Calculated properties

Formula, Symmetry, Case, Theory, Remark, Result, experiment
SrCuTeF, "P4/nmm, tetragonal", -, HSE06, -, calculated direct band gap 2.52 eV, -
Bi2CdFeO6 (bismuth cadmium iron oxide), "R3, rhombohedral", -, r2SCAN, -, E_f -1.26 eV per atom, -
Ac2SeF4, "P4mm, tetragonal", -, r2SCANh, -, calculated direct band gap 3.59 eV; density 6.93 g/cm^3; energy above the convex hull of competing phases 218 meV/atom, -
CsTlTa2O6 (cesium thallium tantalum oxide), "Imma, orthorhombic", -, HSE06, -, calculated direct band gap 2.38 eV, -
CoAu3Cl6 (cobalt gold chloride), "C2/m, monoclinic", -, r2SCAN+rVV10, -, cell volume per atom 21.1 Å³/atom, -
GdMnO4 (gadolinium manganese oxide), "P4/nmm, tetragonal", -, r2SCAN+U, the magnetic order is undecided, maximum atomic magnetic moment μ_max 6.87 μ_B; magnetization 0.00 T; Fermi-level spin polarization magnitude 0.0 %; energy of the lowest non-ferromagnetic order relative to the ferromagnetic state -1 meV per magnetic atom, -
BaGe2Br6, "R3, rhombohedral", -, vdW-DF-cx, -, E_f -1.07 eV per atom, -
Ba2BiTaO6 (barium bismuth tantalum oxide), "I4/m, tetragonal", -, HSE06, -, calculated direct band gap 3.77 eV, "Ba2BiTaO6 (R-3): band gap 3.2 eV (film, 40 nm, optical absorption)"
CsTl4AlS4 (cesium thallium aluminum sulfide), "I-4, tetragonal", -, r2SCAN+rVV10, -, magnetization M 0.00 μB/atom, -
LiCoP3O9, "P1, triclinic", -, r2SCAN+U, the magnetic order is undecided, magnetization M 0.21 μB/atom, -
MnTiN (manganese titanium nitride), "P4/nmm, tetragonal", -, r2SCAN, -, maximum atomic magnetic moment μ_max 2.97 μ_B; magnetization 0.00 T; Fermi-level spin polarization magnitude 0.0 %; energy of the lowest non-ferromagnetic order relative to the ferromagnetic state -81 meV per magnetic atom, -
GeTaS3, "P21/m, monoclinic", -, r2SCAN+rVV10, -, magnetization M 0.00 μB/atom, -
ScFeB4 (scandium iron boride), "Cmmm, orthorhombic", non-spin-polarized, PBE, -, density 4.62 g/cm^3; cohesive energy Ec 6.34 eV per atom; density of states at the Fermi level 0.30 per eV per atom, -
RbAgZrTe3 (rubidium silver zirconium telluride), "P21/m, monoclinic", -, HSE06, -, calculated E_gap 0.64 eV, -
VOCl2, "Imm2, orthorhombic", -, r2SCAN, -, maximum atomic magnetic moment μ_max 0.69 μ_B; magnetization 0.00 T; energy of the lowest non-ferromagnetic order relative to the ferromagnetic state -9 meV per magnetic atom, -
Pt4Se3Cl2, "P-3m1, trigonal", -, r2SCAN+rVV10, -, E_f -0.41 eV per atom, -
intermetallic LaAuPb, "P63/mmc, hexagonal", -, r2SCAN, -, E_f -0.78 eV per atom, -
Pt2SnSi, Pmn21, compare: mixture, PBEsol against the same mixture, -, ΔE vs. competing-phase mixture (PBEsol) 42 meV/atom, -
LiEuTi2O6 (lithium europium titanium oxide), "R3, rhombohedral", -, r2SCAN, -, cell volume per atom 12.2 Å³/atom, -
(C4H6O2)(Br2), "P21/c, monoclinic", -, r2SCAN+D4, -, cell volume per atom 14.6 Å³/atom, -
BaSrCo2O5, Pmmm, -, "r2SCAN linear response, mean field", -, mean-field Néel temperature T_N from linear-response theory 1018 K, -
intermetallic LaNi4Pt, "Cmmm, orthorhombic", -, r2SCAN, -, maximum atomic magnetic moment μ_max 0.56 μ_B; magnetization 0.23 T; Fermi-level spin polarization magnitude 54 %; energy of the lowest non-ferromagnetic order relative to the ferromagnetic state 25 meV per magnetic atom, -
NH4FeS2, "C2/c, monoclinic", -, r2SCAN+rVV10, -, calculated direct band gap 1.45 eV, -
CuBr2 (copper bromide), "C2/c, monoclinic", -, rev-vdW-DF2, -, density 4.30 g/cm^3; energy above the convex hull of competing phases 86 meV/atom, "CuBr2 (monoclinic, C2/m): density 4.77 g/cm³"
IrF9 (iridium fluoride), "P-3m1, trigonal", -, PBE, -, maximum atomic magnetic moment μ_max 1.18 μ_B; magnetization 0.00 T; energy of the lowest non-ferromagnetic order relative to the ferromagnetic state -2 meV per magnetic atom, -
LaBiFe2O6, R-3, -, r2SCAN+rVV10, -, E_f -2.17 eV per atom, -
Ho2ThAsSe2, "Immm, orthorhombic", -, r2SCAN, -, E_f -1.86 eV per atom, -
BaAuP (barium gold phosphide), "P63/mmc, hexagonal", -, HSE06, -, E_f -0.98 eV per atom, -
Pb2GaTaO6, Fm-3m, no spin, r2SCAN, -, shear modulus G 89 GPa; Young's modulus 231 GPa, -
Zr8H9 (zirconium hydride), "F-43m, cubic", -, PBEsol, -, cell volume per atom 12.3 Å³/atom, -
rock salt AgCl, -, -, evGW0 from PBE, -, evGW0 direct band gap 4.78 eV, smallest direct gap 5.15 eV
InVO4, Cmcm, -, r2SCAN, -, E_f -2.29 eV per atom, -